Cs2KCrBr6 (Fm-3m); r²SCAN+U+rVV10; theoretical band-gap energy: 2.30 eV
Rb<sub>3</sub>MoO<sub>4</sub> (Pmn2<sub>1</sub>); hybrid DFT (HSE06); theoretical band-gap energy: 1.68 eV
Mg<sub>6</sub>ZnCoO<sub>8</sub> (P4/mmm); hybrid DFT (HSE06); theoretical band-gap energy: 4.29 eV
MoCo8 (I4/mmm); DFT (r2SCAN); theoretical band-gap energy: 0.00 eV
Ni<sub>7</sub>GeSb<sub>2</sub>P<sub>2</sub> (I4/mmm); hybrid DFT (HSE06); theoretical band-gap energy: 0.00 eV
YAgS<sub>2</sub> (I4<sub>1</sub>md); hybrid DFT (HSE06); theoretical band-gap energy: 1.88 eV
Ba7Pt(BO3)6 (R-3); hybrid DFT (HSE06); theoretical band-gap energy: 4.30 eV
SrInAs (P3m1); hybrid DFT (HSE06); theoretical band-gap energy: 0.62 eV
Rb2AgPSe4 (P-1); hybrid DFT (HSE06); theoretical band-gap energy: 2.34 eV
Pu<sub>2</sub>O<sub>3</sub> (P-3m1); DFT (r2SCAN); theoretical band-gap energy: 0.31 eV
Pt<sub>5</sub>Ge<sub>2</sub> (C2/c); DFT (r2SCAN); theoretical band-gap energy: 0.00 eV
Ni<sub>5</sub>Pd<sub>4</sub> (I4/mmm); hybrid DFT (HSE06); theoretical band-gap energy: 0.00 eV
Sr2Ca3Bi4 (P21/c); hybrid DFT (HSE06); theoretical band-gap energy: 0.22 eV
Tl<sub>2</sub>PbOsO<sub>6</sub> (R-3); hybrid DFT (HSE06); theoretical band-gap energy: 0.56 eV
CsAgPtBr<sub>6</sub> (P312); r²SCAN+rVV10; theoretical band-gap energy: 1.20 eV
Sr<sub>3</sub>AsBrCl<sub>2</sub> (P4/mmm); hybrid DFT (HSE06); theoretical band-gap energy: 2.25 eV
Pb<sub>2</sub>Cl<sub>3</sub>F (C2/m); hybrid DFT (HSE06); theoretical band-gap energy: 4.09 eV
Ca<sub>2</sub>Pd<sub>4</sub>Ge<sub>3</sub> (Cmce); hybrid DFT (HSE06); theoretical band-gap energy: 0.00 eV
K<sub>6</sub>BiF<sub>12</sub> (R-3); DFT (r2SCAN); theoretical band-gap energy: 0.00 eV
Zr<sub>6</sub>O<sub>11</sub> (Pmm2); GW (G0W0 from r²SCAN); theoretical band-gap energy: 1.36 eV
MnPtTe<sub>4</sub> (C2/m); hybrid DFT (HSE06); theoretical band-gap energy: 0.00 eV
1T-ZrS<sub>2</sub> (P-3m1); GW (G0W0 from r²SCAN); theoretical band-gap energy: 1.94 eV [lab value: band gap = 1.68 eV (1T)]
Zr4SiTe2 (I4/mcm); DFT (r2SCAN); theoretical band-gap energy: 0.00 eV
Bi<sub>2</sub>Cu<sub>2</sub>O<sub>2</sub>SeS (P4mm); hybrid DFT (HSE06); theoretical band-gap energy: 1.26 eV [lab value: BiCuOS0.5Se0.5 (alloy, P4/nmm): band gap = 0.89 eV (infrared diffuse reflectance)]